compound & space group & case & theory & remark & result & measured \\
\hline
Co-Ga compound Co$_{2}$Ga$_{3}$ & P$\bar{3}$m1, trigonal & (01$\bar{1}$2)-oriented surface & r2SCAN & - & E$_{surf}$ 1.56 J/m² & - \\
Sc-Al-Bi compound ScAl$_{4}$Bi$_{4}$ & P$\bar{3}$m1, trigonal & - & r²SCAN+rVV10 & - & enthalpy of formation 0.08 eV per atom & - \\
Ni2FeNbO6 & R3 & - & PBE0 & - & theoretical direct gap E$_{g}$^dir 4.17 eV; density 5.77 g/cm^3; decomposition energy (negative if stable) 61 meV per atom & - \\
zinc nickel rhodium oxide (ZnNiRhO$_{4}$) & Imma, orthorhombic & - & r²SCAN+U & - & enthalpy of formation -1.29 eV per atom & - \\
scandium fluoride (ScF$_{3}$) & P$\bar{3}$1c, trigonal & - & r2SCAN & - & density 3.03 g/cm^3; decomposition energy (negative if stable) 13 meV per atom; atomisation energy per atom 5.91 eV per atom & ScF3 (Pm-3m): density 2.5 g/cm³, cohesive energy 5.86 eV per atom (heats of formation) \\
CeCoB4 & I4/mmm & - & HSE06 & - & theoretical band gap E$_{g}$ 0.00 eV & - \\
chromium fluoride (CrF$_{3}$) & R$\bar{3}$c, rhombohedral & - & r²SCAN+U & - & density 3.90 g/cm^3; decomposition energy (negative if stable) -209 meV per atom & density 3.78 g/cm³ \\
GeV$_{2}$S$_{4}$(10$\bar{1}$2) surface & P$\bar{3}$m1, trigonal & - & r2SCAN & - & E$_{surf}$ 0.56 J/m² & - \\
Cr-Co-Ga compound Cr$_{5}$Co$_{7}$Ga$_{4}$ & P$\bar{4}$3m, cubic & - & r2SCAN & - & enthalpy of formation -0.05 eV per atom & - \\
CoNiIr2 & I-4m2 & (213) surface & r2SCAN & - & E$_{surf}$ 2.50 J/m² & - \\
Li(CF$_{4}$)$_{3}$(PF$_{6}$) & P$\bar{1}$, triclinic & - & r²SCAN+rVV10 & - & lattice energy 123.1 kJ mol⁻¹ & - \\
Na$_{2}$BeB$_{2}$O$_{5}$ & P2$_{1}$, monoclinic & - & r2SCAN & - & volume 9.4 A^3/atom & Na2BeB2O5 (C2/c): volume 10.51 Å³/atom (293 K, diffraction) \\
indium chromium telluride (In$_{2}$CrTe$_{4}$) & P$\bar{3}$m1, trigonal & - & r²SCAN+rVV10 & - & K$_{0}$ 28 GPa & - \\
tetragonal MoGe$_{2}$ & - & treated as non-magnetic & r²SCAN+rVV10 & - & volume 14.9 A^3/atom & MoGe2 (Pnma): volume 15.65 Å³/atom (diffraction) \\
GdB$_{2}$C & Pbam, orthorhombic & temperature: 300 & Boltzmann equation in PET-OMat, on a structure that the potential relaxed and DFT didn't & without scattering by electrons or spins; metallic, and in good metals electrons carry most of the heat; the lattice part leaves out scattering by electrons, so may be too high & bb component of the lattice thermal conductivity tensor at 300 K (BTE with MLIP force constants) 41.49 W/mK; c-axis phonon thermal conductivity κ$_{ph}$ at T = 300 K (Boltzmann transport equation, MLFF) 40.52 W/mK & - \\
Rb$_{2}$Li$_{5}$TlCo$_{6}$W$_{4}$O$_{22}$ & P3, trigonal & - & r²SCAN+U & - & enthalpy of formation -1.89 eV per atom & - \\
perovskite CaTcO$_{3}$ & - & - & r2SCAN & - & volume 11.6 A^3/atom & volume 11.56 Å³/atom (293 K, diffraction) \\
cesium silver rhodium chloride (Cs$_{2}$AgRhCl$_{6}$) & Fm$\bar{3}$m, cubic & - & HSEsol & - & net spin moment 0.00 μ_B/atom & - \\
Au2CSe & Cmcm & - & r²SCAN+rVV10 & - & volume 17.4 A^3/atom & - \\
iron rhenium oxide (Fe$_{3}$ReO$_{8}$) & C2, monoclinic & - & r2SCAN & - & K$_{0}$ 89 GPa & - \\
lithium chromium oxide (Li$_{5}$Cr$_{6}$O$_{12}$) & C2/c, monoclinic & - & HSE06 & - & average altermagnetic spin splitting (HSE06) 0.045 eV & - \\
Fe-Ru compound FeRu & P6$_{3}$/mmc, hexagonal & - & PBEsol & - & K$_{0}$ 267 GPa & - \\
LaScC2 & C2/m & - & PET-MAD, harmonic, on a structure that the potential relaxed and DFT didn't & - & frequency of the softest zone-centre optic mode with a machine-learning interatomic potential (negative when imaginary) 88 1/cm; MLIP highest zone-center phonon frequency without the non-analytical correction 1540 1/cm; lowest phonon frequency at cell-doubling wavevectors from a machine-learning potential (negative if imaginary) 45 1/cm; MLIP minimum phonon frequency ω$_{min}$ (negative if imaginary, otherwise 0) 0 1/cm; highest phonon wavenumber calculated with a machine-learning force field 1540 1/cm; first moment of the normalised phonon DOS from a machine-learned potential 300 1/cm & - \\
PNTe & Cmce, orthorhombic & - & r²SCAN+rVV10 & - & enthalpy of formation -0.02 eV per atom & - \\
beta-Be$_{3}$N$_{2}$ & - & - & r2SCAN & - & volume 6.8 A^3/atom & Be3N2 (Ia-3): volume 6.75 Å³/atom (diffraction) \\
wurtzite InP & P63mc & - & r²SCAN+rVV10 & - & enthalpy of formation -0.35 eV per atom & InP (F-43m): formation enthalpy -75 kJ/mol (298 K, thermochemical tables) \\
rubidium zirconium fluoride (Rb$_{5}$Zr$_{4}$F$_{21}$) & P2$_{1}$, monoclinic & - & r²SCAN+rVV10 & - & volume 16.1 A^3/atom & volume 16.77 Å³/atom (diffraction) \\
Co2Si & Pnma & - & r2SCAN & - & density 7.74 g/cm^3; atomisation energy per atom 5.02 eV per atom; Fermi-level density of states 0.473 per eV per atom & density 7.46 g/cm³ (X-ray) \\
barium magnesium oxide (Ba$_{2}$MgO$_{3}$) & C2/c, monoclinic & - & diffusion Monte Carlo on cohesion (with LDA's fixed nodes, against r²SCAN) & - & DMC correction to the cohesive energy -0.06 eV per atom & - \\
DyZr3N2 & P-1 & - & r2SCAN & - & enthalpy of formation -1.32 eV per atom & - \\
Au$_{2}$Ga$_{2}$SiO$_{4}$ & P2$_{1}$/c, monoclinic & - & r2SCAN & - & density 7.86 g/cm^3; decomposition energy (negative if stable) 67 meV per atom; atomisation energy per atom 4.92 eV per atom; Fermi-level density of states 0.10 per eV per atom & - \\
barium ruthenium oxide (Ba$_{2}$RuO$_{6}$) & Cm, monoclinic & - & r2SCAN & - & enthalpy of formation -1.93 eV per atom & - \\